HT-LCO
functional: PBEsol
volume: 7.9 Å^3/atom
experiment: volume = 8.06 Å³/atom (diffraction)

CaZnSe2 (space group P3m1)
functional: rSCAN
hole conductivity effective mass (directional harmonic mean): 0.704 m₀

AgCuAl2 (space group P3m1)
functional: EAM (force field)
remark: doubtful: it relaxed to a cell whose proportions differ from the given one's by over 8%; without LO-TO splitting
top zone-centre optical mode: 278 cm^-1

fergusonite LaNbO4 (space group C2/c), at 8 GPa
functional: PBEsol
Voigt–Reuss–Hill shear modulus: 66.58 GPa
Hill Young's modulus EH: 176.8 GPa
ν_VRH: 0.328
speed of sound (longitudinal, polycrystalline): 6.378 km/s
isotropic aggregate VS: 3.230 km/s

B2 RhAl (space group Pm-3m)
functional: PET-OMat-S (machine-learned potential)
volume: 13.5 Å^3/atom

ZnSiN₂ (zinc silicon nitride) (space group R3m)
functional: vdW-DF
volume: 11.2 Å^3/atom

cubic gallium(III) phosphide
functional: RPBE
CBM effective mass: 0.09 m₀
experiment: electron mass = 0.35 m_e (298 K)

zinc-blende AlP (space group F-43m)
functional: PET-OMat-S+D3(BJ) (machine-learned potential)
mean κ_lat (T = 300 K): 95.71 W m⁻¹ K⁻¹
average κL at room temperature (isotopically pure): 95.71 W m⁻¹ K⁻¹
experiment: thermal conductivity = 90 W/(m K) (zincblende, 298 K)